crystal & symmetry & system & method & remark & result & expt. \\
\hline
Ti3S4SeTe & P3m1 & on the lattice of Hf3S4SeTe & HSE12 & - & theoretical E_gap 0.00 eV & - \\
Ga₂NiCo & #99 & - & HSE06 & doubtful: it includes the strain energy of another functional's geometry & enthalpy of formation -0.25 eV per atom & - \\
carbon dioxide & #136 & under 1 GPa & LDA & without LO-TO splitting & highest Γ-point phonon frequency 2393 cm^-1 & CO2 (alpha-CO2 (cubic), Pa-3): highest zone-centre phonon 2344 cm⁻¹ (film, 65 K, infrared transmission spectroscopy) \\
Al₃Co₄Si & #123 & under 10 GPa & AM05 & - & net magnetic moment μ 0.11 μB/atom & - \\
AlGa₄In₃N₈ & #6 & - & B1WC & - & theoretical E_gap 1.81 eV & - \\
titanium ditelluride & - & freestanding sheet & LDA & - & vacuum work function 5.03 eV & - \\
TiW₅N₆ & #156 & - & HISS+SOC & - & mean atomic volume 11.5 Å³ per atom & - \\
Ta₂TiC & #65 & - & LDA & - & near-Fermi-level density of states (DOS, window half-width ≈ 0.2 eV) 0.551 states/eV per atom; mean magnitude of the group velocity on the Fermi surface 3.140 10⁵ m/s & - \\
C₁₀H₅Cl₂NO₂ & #2 & under 1 GPa & HSE06+D3 & - & theoretical minimum direct band gap 3.853 eV & - \\
GeAsS₃ & #12 & constrained to the SiAsS₃ lattice & LDA & - & effective mass of electrons 0.42 mₑ & - \\
Ga₆InP₄Sb₃ & #8 & - & PBEsol & - & enthalpy of formation -0.20 eV per atom & - \\
Al₃RhPt₂ & #123 & - & PET-OMAD-S (machine-learned potential) & - & elastic constant C44 86.10 GPa; ν_H 0.384; polycrystalline longitudinal sound velocity 4.697 km s⁻¹; polycrystalline transverse sound velocity 2.035 km s⁻¹; elastic Debye temperature θ_D 284.7 K & - \\
BaClI & #12 & - & rev-vdW-DF2 & - & mean atomic volume 41.3 Å³ per atom & - \\
SrAg2SnS3Se & P1 & -0.75% uniaxial strain along [010] & optPBE-vdW & - & mean atomic volume 25.6 Å³ per atom & - \\
Ag₃Co₄ & #166 & uniaxial strain ε = -1.5% along [112̄0] & PBEsol & - & near-Fermi-level density of states (DOS, window half-width ≈ 0.2 eV) 0.627 states/eV per atom; degree of spin polarisation around E_F -52.46 %; largest on-site spin moment 1.738 μ_B; E(ε) − E(0) 2.014 meV atom⁻¹; σ_uniaxial (tensile > 0) -3.264 GPa & - \\
CrMnTiO₆ & #149 & - & r2SCAN & not the ground state & enthalpy of formation -2.44 eV per atom & - \\
Ga₅P₂AsSb₂ & #119 & (001) plane strained biaxially by -2% & PBEsol & doubtful: the gap is so narrow that the bands may be inverted & effective mass of electrons 0.04 mₑ & - \\
MnFePtNi & Pmmm & - & AM05 & - & mean atomic volume 12.0 Å³ per atom & - \\
Ti2CoAl4 & Cm & - & r2SCAN & - & mean atomic volume 14.8 Å³ per atom & - \\
Sn₃STe₂ & #8 & - & PBEsol & - & softest optical mode frequency at q = 0 (negative if unstable) 24.65 cm^-1 & - \\
C₁₆H₁₀ZnN₄O₂ & #2 & under uniaxial strain of +2.4% in the [100] direction, other dimensions fixed & r2SCAN+D3(BJ) & doubtful & effective mass of electrons 5.74 mₑ & - \\
Re₂Ba₆N₆O & #148 & (0001) plane strained biaxially by -1.6% & SOGGA & - & near-Fermi-level density of states (DOS, window half-width ≈ 0.4 eV) 0.552 states/eV per atom; largest on-site spin moment 0.000 μ_B & - \\
Ti₆TeS & #38 & Amm2 ordering, 67% unlike pairs & HSE06 & doubtful: it includes the strain energy of another functional's geometry & energy per atom referenced to the Amm2-ordered phase with 0% unlike pairs 8.895 meV atom⁻¹ & - \\
BaCaAl4Se4Te4 & C222 & - & r2SCAN & - & mean atomic volume 31.1 Å³ per atom & - \\
CaLi2Al & P63/mmc & - & PBEsol+D3(BJ) & - & theoretical E_gap 0.00 eV & - \\
Ru₂LaSi & #63 & - & r2SCAN & - & distance from silicon to the furthest atom in its first coordination sphere 2.503 Å & - \\
Li₈SF₆ & #148 & - & PET-MAD-S 1.6+D3(BJ) (machine-learned potential) & - & enthalpy of formation -2.81 eV per atom & - \\
CoLiNa₂H₆ & #225 & - & PBEsol & - & shear modulus (VRH average) 36.55 GPa; E_Hill 85.81 GPa; elastic constant C11 83.92 GPa; elastic constant C12 23.82 GPa; elastic constant C44 41.65 GPa & - \\
Sn2SeSO10 & C2 & - & HSE06 & - & theoretical E_gap 4.27 eV & - \\
Hf2SiGeO8 & Cmmm & - & PBEsol & - & softest optical mode frequency at q = 0 (negative if unstable) 59.24 cm^-1 & - \\
Ti₂ZrSnO₈ & #89 & - & mTASK & - & threshold energy for strong absorption (10 per micrometer) 4.537 eV; optical reflectivity at a wavelength of 589 nm 15.34 %; refractive index at 589 nm 2.287; imaginary part of the refractive index at 589 nm 0.000; refractive index at 193 nm 2.727; imaginary part of the refractive index at 193 nm 1.074 & - \\
Pt₆MnIn₅ & #71 & - & HSE06 & - & mean atomic volume 17.3 Å³ per atom & - \\